First-principles data

According to MACE-MPA-0 (machine-learned potential), rhombohedral Sn2NiPd3Sb6 (R-3) (remark: without LO-TO splitting) has a highest-frequency Γ mode without LO–TO splitting of 207 cm^-1.

According to r2SCAN, tetragonal ScCaSb2 (I4/mmm) (+3.6% biaxial strain in the (001) plane) has an average volume per atom of 30 A^3/atom.

At the PBEsol level, rhombohedral AuSn (R-3m) shows a N(E) within ~0.2 eV of EF of 0.413 states/eV per atom, an average Fermi velocity of 13.53 10⁵ m/s, a G_Hill of 15.72 GPa, a Hill Young's modulus EH of 43.91 GPa, a ΔE relative to P63/mmc of 57.30 meV/atom and a VRH Poisson's ratio of 0.397. As measured, AuSn (P63/mmc) has a Young's modulus of 87 GPa (nanoindentation). As measured, AuSn (hexagonal, P63/mmc) has a Poisson's ratio of 0.3 (resonance).

At the PBEsol level, rhombohedral GaCr2N (R3m) shows a magnetization M of 0.2 μB/atom.